Simulation summary

Crystal; Symmetry; Case; Functional; Volume [Å³ per atom]; expt.
Ba₂SiOS₃; P2₁/m; -; GGA-PBE; 25.2; -
yttrium oxyselenide; P-3m1; -; GGA-PBE; 17.5; -
hafnium tantalum rhodium boride Hf₃Ta₃Rh₈B₆; Pm-3m; no spin; r²SCAN; 15.3; -
UAsSe; P4/nmm; -; GGA-PBE; 22.3; volume = 22.11 Å³/atom (diffraction)
CaBa₂TeO₆; Fm-3m; -; HSEsol; 14.4; -
Be(HCO₂)₂; I-42d; -; GGA-PBE; 23.9; -
SbAsO₄; P2₁/m; -; r²SCAN; 15.3; volume = 14.65 Å³/atom (diffraction)
caesium triiodide; Pnma; -; r2SCAN+rVV10; 46.4; volume = 47.45 Å³/atom (diffraction)
Mg₃Au₅ intermetallic; Cmmm; -; r²SCAN; 17.4; -
monoclinic CoBa₂Si₂O₇; -; -; PBE+U; 15.4; volume = 14.91 Å³/atom (diffraction)
strontium manganese oxide SrMnO₂; Pmmn; -; r2SCAN+U; 14.2; -
boron fluoride oxide; Pnma; -; r2SCAN+D4; 10.6; -
Ti2AsTe2; R-3m; -; GGA-PBE; 24.1; -
Ca3Rh5As; R-3m; -; r2SCAN+rVV10; 17.3; -
PmMg₄Zn₂ intermetallic; Fmmm; -; r²SCAN; 21.3; -
ordered Hf₀.₅Zr₀.₅NbTe; P4mm; -; GGA-PBE; 24.4; -
Hf₂MoIn intermetallic; Fm-3m; -; r²SCAN; 19.7; -
cesium rubidium tantalum telluride CsRb₂TaTe₅; P2₁; -; r2SCAN+rVV10; 37.4; -
mercury palladium fluoride HgPd₂F₆; P2₁/m; -; r²SCAN; 15.4; -
Li3VS4; P-43m; -; GGA-PBE; 26.6; -
D024 Pt₃Ti; P6₃/mmc; -; r²SCAN; 15.1; Pt3Ti (P-3m1): volume = 14.61 Å³/atom (diffraction)
TiSe₂O₆; P-3; -; r2SCAN+rVV10; 13.9; TiSe2O6 (P21/c): volume = 13.75 Å³/atom (diffraction)
praseodymium ruthenium iodide Pr₃Ru₃I; R-3m; -; r²SCAN; 28.3; -
cesium metaniobate; P4mm; -; r²SCAN; 18.1; CsNbO3 (P21/c): volume = 18.67 Å³/atom (diffraction)